Simulation summary

LaYAl2 (space group P4/mmm), (110) facet, t_film = 5.2 Å by r2SCAN -> mean NN distance 3.138 Å, film thickness t from the outermost nuclear positions 3.371 Å, shortest interatomic distance 3.084 Å
Ge5As (space group C2/m) by PBEsol+D3(BJ) -> DOS within ~0.4 eV of E_F 0.462 states/eV per atom
Mg3RhAl3Si2 (space group P31m) by r2SCAN -> lattice parameter a 6.660 Å, lattice constant c 3.970 Å
Sr2CuZn2Sb3 (space group P6_3/mmc) by r2SCAN -> lattice parameter a 4.516 Å, lattice constant c 24.27 Å
Ti12Al2SnPb (space group P3m1) by r2SCAN -> cell volume per atom 17.4 Å³/atom
V2O3F3 (space group P1), Mo substituting for V (site 1 of 4), 1 in 12 by r²SCAN+rVV10 -> calculated widest band gap in the vicinity of the Fermi level 1.146 eV, calculated E_LUMO − E_HOMO 0.656 eV
ScAg2Sb (space group P4/mmm), Ag_Sc⁰, supercell of 32 atoms by rev-vdW-DF2 -> DOS within ~0.4 eV of E_F 0.380 states/eV per atom
V2AuS4 (space group Imm2), (110) facet, t_film = 6.1 Å by HSE12s (remark: doubtful: it includes the strain energy of another functional's geometry) -> E_surf 0.80 J/m^2
GeS (space group P3m1), two-dimensional (2D) nanosheet, 2-layer stack by rVV10 (remark: doubtful) -> calculated direct band gap 1.823 eV; vs measured: bulk GeS (Pnma): smallest direct gap 1.7 eV (single crystal, 20 K, photoreflectance)
HfFe4Ge6 (space group I-42m), (001) facet, t_film = 13.0 Å by r2SCAN -> mean NN distance 2.364 Å, film thickness t from the outermost nuclear positions 12.13 Å, shortest interatomic distance 2.252 Å
Zr4NbN5 (space group R-3m), neutral Zr vacancy (site 2 of 2), 30-atom cell by r²SCAN+SOC -> DOS within ~0.4 eV of E_F 0.310 states/eV per atom
TiTe (space group P4/nmm), neutral N interstitial, 32-atom cell, Te-rich by PET-OMAD-S (machine-learned potential) (remark: doubtful: it includes the strain energy of another functional's geometry) -> E_form -1.26 eV
ZrIrSi (space group Pnma) by r²SCAN+SOC -> DOS within ~0.4 eV of E_F 0.499 states/eV per atom
Li2AlPt3Pd6 (space group C2/m) by PET-OMAD-S (machine-learned potential) -> ΔE_f -0.42 eV/atom
FeCoNi4 (space group Pmm2) by HISS -> DOS within ~0.2 eV of E_F 0.315 states/eV per atom, spin polarization near E_F -37.92 %, maximum site-projected spin moment 3.318 μ_B
KNaAuAsO4 (space group I-4) by PBEsol (remark: doubtful: the cell and its end members may not have kept one structure) -> energy relative to the composition-weighted average of KNa2AsO4 and KAu2AsO4 in their I-42m forms 4.897 meV per atom